When a neutral B antisite on the P site (site 3 of 4) in Al1 B3 P4 (#160) (supercell of 32 atoms) is calculated with GFN1-xTB (tight binding), the computed largest gap near EF is 0.325 eV and the computed HOMO-LUMO gap is 0.000 eV.
We ran DFT-PBEsol on substitutional Mo on the W site (site 2 of 2) in Bi1 Cu1 O8 W2 (#1) (1-in-8 replacement) (remark: doubtful: the cells may differ in a second way, such as a distortion that only some of them made, so their differences needn't come from the stated change) and found that its computed largest gap near EF is 0.934 eV and its computed HOMO-LUMO gap is 0.934 eV. In experiments on undoped Bi1 Cu1 O8 W2 (P1), the band gap is 1.97 eV (powder, band-edge photoluminescence).
We ran DD-r2SCANH on a neutral H interstitial in Cs3H2Br (P-3m1) (24-atom cell) and found that its computed largest gap near EF is 2.737 eV, its computed HOMO-LUMO gap is 2.358 eV, its M_tot per cell is 1 μB and its largest on-site spin moment is 0.034 μB.
We ran DSH on Cu2 S4 Si1 Zn1 (#7) and found that its computed largest gap near EF is 3.663 eV and its computed HOMO-LUMO gap is 3.663 eV. As measured, Cu2 S4 Si1 Zn1 (wurtz-stannite, Pmn21) has a band gap of 3.1 eV (indirect, E parallel to c, extrapolated to 0 K).